First-principles data

With HSE06, we obtain for the point defect Va_{O}^{0} (site 3 of 4) in MgZrGe2O7 [C2] (33 atoms per supercell) a mean radial shift ⟨Δr⟩ of the defect's first neighbours (negative if inward) of -0.413 angstrom and a maximum change in position of a host atom of 0.414 angstrom.

With PBEsol, we obtain for BaCaZn(010) [C2/m] (8.8 Å thick layer) a mean density of states in a window of roughly ±0.2 eV centred on E_F of 1.178 states/eV per atom.

Calculations on the point defect Zr_{Lu} in LuCuPbSe3 [Cmcm] (1/6 substitution) with PBEsol (remark: doubtful) yield a M_tot per cell of 0.243 μ_B and a largest single-site spin moment (m_max) of 0.067 μ_B.

With PBEsol, we obtain for ordered Sr3Hg2Sn0.5Ge1.5 [C2] a crystal density of 6.558 g/cm3, an average nearest-neighbour interatomic distance of 2.973 angstrom, a unit-cell edge length a of 6.543 angstrom, a lattice constant b of 19.70 angstrom, a unit-cell edge length c of 6.543 angstrom and a conventional-cell β of 92.01 degrees.

Calculations on the (111) surface of NpH2 [Fm-3m] (8.9 Å film) with PBEsol (remark: not the ground state) yield a geometric slab thickness excluding atomic radii of 7.673 angstrom and a separation of the closest pair of atoms of 2.181 angstrom.

Calculations on the point defect Pd_{Cu} in NbCuAl2 [P4/mmm] (1/8 substitution) with vdW-DF3-opt1 yield a ΔE_sub of -0.75 eV.

With r2SCAN, we obtain for In3NSb2 [I-4m2] a mean density of states in a window of roughly ±0.4 eV centred on E_F of 0.218 states/eV per atom.

Calculations on the (11-20) surface of CoCu [R-3m] (6.2 Å film) with r2SCAN yield a γ_surf of 2.18 J/m^2.

Calculations on MgCdSn2O6 [R3] with r2SCAN yield a transverse elastic wave velocity in the polycrystal of 3.215 km/s and a θ_D from the mean sound velocity of 466.1 K.

With r2SCAN, we obtain for Mg3La2Co2 [C2/m] a mean density of states in a window of roughly ±0.2 eV centred on E_F of 0.834 states/eV per atom, a spin polarisation of the electronic states near the Fermi level of -19.99 % and a largest single-site spin moment (m_max) of 1.375 μ_B.

Calculations on the point defect Mg_{Cu} in SrLaCuTe3 [Cmcm] (1/6 substitution) with r2SCAN yield a calculated max. energy gap near E_F of 1.142 eV and a calculated energy separation between the highest filled and lowest empty states of 0.000 eV.

Calculations on rhombohedral perovskite barium cerate with PBEsol yield a cell volume per atom of 16.8 Å³/atom. As measured, it has a volume of 17.32 Å³/atom (diffraction).